Computed values

We ran r2SCAN+U+rVV10 on FeTiI4 in P-1 and found that its density ρ is 5.08 g cm⁻³.
We ran r2SCAN+U on Ca2MnMoO6 in R-3 and found that its calculated Eg is 0.63 eV.
We ran r2SCAN+D4 on SeOBr2 (selenium oxybromide) in Pmn21 and found that its net magnetic moment μ is 0.00 Bohr magnetons per atom.
We ran r2SCAN+rVV10 on NbSeCl in P63mc and found that its net magnetic moment μ is 0.00 Bohr magnetons per atom.
When NaLiSiF6 in P321 is calculated with r²SCAN, the calculated Eg is 8.87 eV.
When Na5Te3 in I4/m is calculated with r2SCAN+rVV10, the mean atomic volume is 27.7 A^3/atom.
When ordered CoSe0.75S1.25 in R3 is calculated with r2SCAN+rVV10, the maximum local magnetic moment is 1.12 μ_B, the μ_0M_s is 0.26 T, the absolute DOS spin polarization at EF is 100 % and the energy gain of the FM state over the most stable alternative spin configuration is 116 meV per magnetic atom.
When Th(SO4)2 in I4/m is calculated with DD-r2SCANH with spin-orbit coupling, the offset of the lowest direct gap above the band gap computed with DD-r²SCANH is 0.02 eV.
When LaHg2 in P6/mmm is calculated with r²SCAN, the mean atomic volume is 26.5 A^3/atom. Experiment gives it a volume of 25.83 Å³/atom (diffraction).
When LuZn3 in Cmcm is calculated with r²SCAN, the calculated Eg is 0.00 eV.
When hexagonal dichromium nitride is calculated with PBE, the shear modulus μ is 127.9 GPa and the modulus of elasticity is 317 GPa. Experiment gives it a Young's modulus of 313.8 GPa (hexagonal).
We ran PBEsol on lutetium cobaltite perovskite in Pnma and found that its ΔHf is -2.35 eV per atom.
When BeMnSiO4 in Pc (double counting: following, kelvin: 600) is calculated with PBEsol+DMFT at 600 K, the percentage of magnetic-ion-derived states at the poorer edge of the DMFT gap Eg, reported as 0 if Eg is zero or set by a wide band is 0.0 % and the average long-lived magnetic moment of the Mn atoms from DMFT is 4.9 μ_B.
We ran r2SCAN+U on Rb3NiO2(O2)2 in P-1 and found that its density ρ is 3.45 g cm⁻³ and its formation energy ΔEcp relative to the most competing phases is 24 meV atom⁻¹.
We ran r2SCAN+rVV10 on RhPSe in P213 and found that its formation energy ΔEcp relative to the most competing phases is 19 meV atom⁻¹.
We ran r2SCAN+rVV10 on CuSiO2F2 in Cmcm and found that its ΔHf is -2.44 eV per atom.
We ran HSE06 on LuThTaO6 in P-6 and found that its calculated direct gap Eg^dir is 3.50 eV.
When Cr2VO5 in P-1 is calculated with r2SCAN+U, the density ρ is 4.87 g cm⁻³ and the formation energy ΔEcp relative to the most competing phases is 9 meV atom⁻¹.
We ran r²SCAN on KBaIr2Ge6 in P4mm and found that its mean atomic volume is 20.9 A^3/atom.
We ran r2SCAN+rVV10 on Li2PtAu in Fm-3m and found that its density ρ is 12.88 g cm⁻³, its formation energy ΔEcp relative to the most competing phases is 56 meV atom⁻¹, its cohesive energy Ec is 3.78 eV per atom and its density of states at the Fermi energy is 0.19 per eV per atom.
When BiBr3 (bismuth bromide) in Pnma is calculated with r2SCAN+D4, the mean atomic volume is 32.4 A^3/atom. Experimentally, BiBr3 (C2/m) has a volume of 36.37 Å³/atom (diffraction).
When CuH (copper hydride) in P63mc is calculated with r²SCAN, the density ρ is 6.78 g cm⁻³ and the formation energy ΔEcp relative to the most competing phases is 116 meV atom⁻¹. Experiment gives it a density of 6.38 g/cm³ (298 K).
We ran r²SCAN on LaCo in R-3m and found that its magnetisation μ_0M computed with the r²SCAN functional is 0.44 T.
We ran r2SCAN+U on ordered Rb0.5K0.5MoF3 in I4/mmm and found that its ΔHf is -2.45 eV per atom.